Benchmark for Rb5LiNiSi2O8 (C2/c)

Volume
- calculated, r²SCAN+U: 17.52 Å³/atom
- experiment: 17.51 Å³/atom (diffraction)